Computed values

## MoTiC [P3m1, no. 156]
PET-OMat-S (machine-learned potential) results
V/N: 12.7 Å3/atom

## BeLiAs [P4/nmm, no. 129]
PBEsol results
V/N: 14.2 Å3/atom
experimental value: volume = 14.57 Å³/atom (diffraction)

## zinc-blende InP [F-43m, no. 216]
TPSS results
V/N: 26.3 Å3/atom
experimental value: volume = 25.41 Å³/atom (diffraction)

## α-Al, at 5 gigapascals
PBEsol results
V/N: 15.3 Å3/atom
experimental value: Al (Fm-3m) at ambient pressure: volume = 16.60 Å³/atom (diffraction)